How well do first-principles methods describe phenakite-type Li2SeO4?

Formation energy
- experiment: -1127.7 kJ/mol, or -1.6697 eV/atom (formation enthalpy, single crystal, 298.15 K, solution calorimetry)
- calculated, r2SCAN meta-GGA: -1.569 eV/atom

Volume
- experiment: 12.41 Å³/atom (diffraction)
- calculated, r2SCAN meta-GGA: 12.46 Å³/atom